How well do first-principles methods describe BaSb2Se4 (P21/c)?

Volume. In the lab it is 29.31 Å³/atom (diffraction). Calculations give 30.59 Å³/atom with r2SCAN meta-GGA and 29.56 Å³/atom with r2SCAN+rVV10.